First-principles data

Task: estimate the r2SCAN+D3 result for orthorhombic barium holmium zinc oxide (BaHo2ZnO5) (Pnma, no. 62).
Answer: E_form -3.26 eV atom⁻¹

Q: What does PBE give for trigonal manganese niobium oxide (Mn4Nb2O9) (P-3c1, no. 165)?
A: The E_form is -1.98 eV atom⁻¹.

Q: What does revPBE+D3 give for rhombohedral thallium bismuth sulfide (TlBiS2) (R-3m, no. 166)?
A: The E_form is -0.50 eV atom⁻¹.

Q: What does HSE06 give for monoclinic Li2CO3?
A: The E_form is -1.98 eV atom⁻¹.
Experiment gives Li2CO3 (C2/c) a formation enthalpy of -1215.9 kJ/mol (298 K).

Task: estimate the r2SCAN+D3 result for cubic TaKO3.
Answer: E_form -2.97 eV atom⁻¹
In experiments on TaKO3 (Pm-3m), the formation enthalpy is -1408 kJ/mol (perovskite, powder, calorimetry).

Q: What does PBE0 give for Cu3Au-type Au3Pd?
A: The E_form is -0.10 eV atom⁻¹.
Measurements on Au3Pd (alloy, Fm-3m) find a formation enthalpy of -32 kJ/mol (298 K, direct reaction calorimetry).

Task: estimate the revPBE+D3 result for orthorhombic La-Pt compound LaPt (Cmcm, no. 63).
Answer: E_form -1.04 eV atom⁻¹
As measured, it has a formation enthalpy of -199 kJ/mol (298 K, high temperature calorimetry).

Q: What does r²SCAN give for hexagonal ZnBa3Sb2O9 (P63/mmc, no. 194)?
A: The E_form is -2.32 eV atom⁻¹.

Q: What does BEEF-vdW, with its ensemble's spread give for NiAs-type SnPt (P63/mmc, no. 194)?
A: The E_form is -0.53 eV atom⁻¹.
When it is measured, the formation enthalpy is -117.2 kJ/mol (298 K, direct calorimetry).

Task: estimate the MACE-MPA-0 (a learned potential that was trained on PBE), at its own relaxed structure and not DFT's result for delta-YH2.
Answer: E_form -0.69 eV atom⁻¹
Experiment gives it a formation enthalpy of -219.6 kJ/mol (quoted from Khatamian and Manchester's Y-H assessment).

Q: What does r2SCAN+D3 give for β-K2SO4-type Tl2SeO4 (remark: D3 may have made this false)?
A: The E_form is -0.93 eV atom⁻¹.
In the lab, it shows a formation enthalpy of -151 kcal/mol (298 K).

Q: What does SCAN give for orthorhombic NbCsB2O6 (Pmn21, no. 31)?
A: The E_form is -2.74 eV atom⁻¹.

Task: estimate the HSEsol result for Mn15Si26 (I-42d).
Answer: E_form -0.04 eV atom⁻¹

Q: What does BLYP give for zincospiroffite (Zn2Te3O8) (remark: it relaxed far from the starting structure)?
A: The E_form is -1.15 eV atom⁻¹.
In experiments on it, the formation enthalpy is -1722 kJ/mol (powder, 298.15 K, acid-solution calorimetry in 5 N HCl).

Task: estimate the LDA result for tetragonal barium manganese antimonide (BaMn2Sb2) (I4/mmm, no. 139).
Answer: E_form -0.23 eV atom⁻¹

Q: What does AM05 give for CdI2-type TiTe2?
A: The E_form is -0.70 eV atom⁻¹.
In experiments on it, the formation enthalpy is -50.9 kcal/mol.